Simulation summary

Compound & Symmetry & Case & Method & Computed bandgap [eV] & experimental value \\
\hline
Ba₄BiInO₈ (barium bismuth indium oxide) & Cmmm, No. 65 & - & GW (G0W0 from HSE06) & 3.3 & - \\
barium tetraborate & Pnma, No. 62 & - & DFT-HSE06 & 8.4 & - \\
Mn₆Ni₁₆P₇ (manganese nickel phosphide) & Fm3̄m, No. 225 & - & DFT-r2SCAN & 0.0 & - \\
Be₃(PO₄)₂·2H₂O & C2/c, No. 15 & - & DFT-HSE06 & 8.0 & - \\
strontium fluorosilicate & R3̄m, No. 166 & - & DFT-HSE06 & 10.2 & - \\
NaNb₆Se₈ (sodium niobium selenide) & P3̄, No. 147 & - & DFT-r2SCAN & 0.0 & - \\
LuSc(BO3)2 & R-3 & - & DFT-HSE06 & 6.6 & - \\
Ca₂P₂S₆ & P2₁/c, No. 14 & - & DFT-HSE06 & 4.2 & - \\
Ba₂MgO₃ (barium magnesium oxide) & Fddd, No. 70 & - & DFT-HSE06 & 3.6 & - \\
InSbO₄·H₂O & P1̄, No. 2 & - & DFT-HSE06 & 3.3 & - \\
Fe-Al compound Fe₇Al₁₂ & P1̄, No. 2 & - & DFT-PBEsol & 0.0 & - \\
potassium periodate & I4₁/a, No. 88 & - & DFT-HSE06 & 4.4 & - \\
K3BS3 & P21/c & - & DFT-HSE06 & 3.8 & - \\
sodium indate & R3̄m, No. 166 & - & GW (G0W0 from r2SCAN) & 4.2 & band gap 3.9 eV (rhombohedral delafossite, powder, diffuse reflectance spectroscopy) \\
LiAgAl₂Se₄ (lithium silver aluminum selenide) & I4̄, No. 82 & - & DFT-HSE06 & 3.1 & - \\
RbLiTe & P4/nmm & - & DFT-HSE06 & 3.2 & - \\
spinel MgY₂S₄ & - & - & r2SCAN+rVV10 & 2.2 & MgY2S4 (phase not stated): band gap 2.38 eV (monoclinic) \\
NaSrVO₄ (sodium strontium vanadium oxide) & Cmcm, No. 63 & - & DFT-HSE06 & 5.3 & - \\
Lu₂Se₂S & Immm, No. 71 & - & G0W0 with spin-orbit coupling & 2.1 & - \\
A15 V₃Ge & Pm3̄n, No. 223 & without spin polarization & DFT-r2SCAN & 0.0 & V3Ge (Pm-3n): band gap 0 eV (a metal, no gap) \\
Ge₂Te₃ & P3̄1m, No. 162 & - & DFT-HSE06 & 0.0 & - \\
GaSe2 & P-1 & - & DD-RSH-CAM with spin-orbit coupling & 1.7 & - \\
HgBeSe2 & I-42d & - & DFT-HSE06 & 1.9 & - \\
BaW₂O₉Se & P2₁, No. 4 & - & DFT-r2SCAN & 4.1 & - \\
Cu2ZnSiTeS3 & Cm & - & DFT-HSE06 & 1.9 & - \\
K2PbCl4 & Pbam & - & GW (G0W0 from r2SCAN) & 5.8 & - \\
ordered Mg₀.₅Hg₀.₅F₂ & P2₁/c, No. 14 & - & DFT-HSE06 & 4.2 & - \\
Ti-Co-Ru-Al compound TiCoRuAl & F4̄3m, No. 216 & - & DFT-r2SCAN & 0.1 & - \\
Sr₂CdAs₂ (strontium cadmium arsenide) & Cmc2₁, No. 36 & - & HSE06+D3 & 1.4 & - \\
Sr₃GeBr₂ & C2/m, No. 12 & - & DFT-HSE06 & 0.6 & - \\
Fe-Rh-Ga compound Fe₃Rh₄Ga & P4/mmm, No. 123 & - & DFT-r2SCAN & 0.0 & - \\
BiScTe₃ (bismuth scandium telluride) & R3m, No. 160 & - & DFT-HSE06 & 1.3 & - \\